| Compound | Space group | System | Theory | Remark | Result | observed |
|---|---|---|---|---|---|---|
| GaAl₆Sb₄As₃ | R3m | - | HSE06 hybrid DFT | - | calculated minimum direct band gap 0.956 eV | - |
| ordered Sn₀.₇₅Ge₀.₂₅O₂ | C222 | - | SevenNet-l3i5+D3(BJ) (machine-learned potential) | - | modulus of rigidity (Hill average) 50.94 GPa; Young's modulus E in the Hill approximation 136.8 GPa; Voigt-Reuss-Hill Poisson ratio ν_VRH 0.343; polycrystalline longitudinal sound velocity 6.027 km/s; isotropic aggregate VS 2.946 km/s; θD from elastic constants 417.7 K | - |
| RuNi₅Cu₂ | P6̄m2 | at a pressure of 2.5 GPa | r2SCAN meta-GGA | - | unit-cell parameter a 2.516 Å; c 16.43 Å; ρ 9.614 g/cm³; mean nearest-neighbour (NN) spacing 2.467 Å; smallest first-neighbour distance of nickel 2.433 Å; longest Ni–neighbour distance in the first coordination sphere 2.516 Å | - |
| corundum-type V2O3 | R-3c | +1.12% shear strain between [0001] and [11-20] | PBEsol+DMFT | - | calculated VBM–CBM gap 0.0 eV | unstrained V2O3 (C2/c): band gap = 0.6 eV (at an unstated temperature) |
| PdCu | Pnma | - | r2SCAN meta-GGA | - | ρ 10.57 g/cm³; mean nearest-neighbour (NN) spacing 2.550 Å; unit-cell parameter a 9.497 Å; unit-cell edge length b 4.322 Å; c 5.202 Å; smallest separation between any palladium atom and another atom 2.534 Å | - |
| chalcopyrite CuBSe₂ | I4̄2d | - | r2SCAN meta-GGA | - | heat of formation -0.2 eV per atom | - |
| Ti2NbSb | Ama2 | -1.5% biaxial strain in the (001) plane | PET-OMat-S (machine-learned potential) | - | volume per atom 18 Å³ per atom | - |
| quaternary Heusler CrFeCoGe | F4̄3m | (001)-plane biaxial strain: -0.8% | DFT (PBEsol) | - | ρ 8.900 g/cm³; mean nearest-neighbour (NN) spacing 2.439 Å; smallest first-neighbour distance of cobalt 2.439 Å; longest Co–neighbour distance in the first coordination sphere 2.439 Å; lattice strain Δd/d0 of the (001) planes 1.368 % | - |
| Cd2CrAl3O8 | R-3m | +3.38% shear strain between [11-20] and [0001] | PBEsol0 | - | net spin moment 0.2 μ_B/atom | - |
| Mg4IrPtAl2 | P-6m2 | - | DFT-LDA | doubtful: it includes the strain energy of another functional's geometry | heat of formation -0.6 eV per atom | - |
| MnPtNi₂ | P4/mmm | - | DFT (PBEsol) | doubtful | average vF 2.544 10⁵ m/s | - |
| FeNiB₂ | Imma | - | DFT-LDA | doubtful: it includes the strain energy of another functional's geometry | heat of formation -0.4 eV per atom | - |
| RuRh2In3 | I4/mmm | +2.25% biaxial strain in the (001) plane, other dimensions held | r2SCAN meta-GGA | - | electronic DOS in a window of about ±0.4 eV centered on the Fermi energy 0.336 states/eV per atom; strain energy Es 18.60 meV atom⁻¹; average of the two in-plane principal stresses (tension taken as positive) 7.881 GPa | - |
| CoAuSn | I4/mmm | at a pressure of 12 GPa | PET-MAD-S 1.6 (machine-learned potential) | - | volume per atom 16 Å³ per atom | - |
| Sr2NiCuAs2 | P-6m2 | - | MACE-MPA-0 (machine-learned potential) | - | stiffness matrix element C44 32.78 GPa; Voigt-Reuss-Hill Poisson ratio ν_VRH 0.236; polycrystalline longitudinal sound velocity 4.463 km/s; isotropic aggregate VS 2.625 km/s; θD from elastic constants 308.0 K | - |
| Sr₂NbN₃ | C2/c | - | HSE03 | - | calculated minimum direct band gap 3.193 eV | - |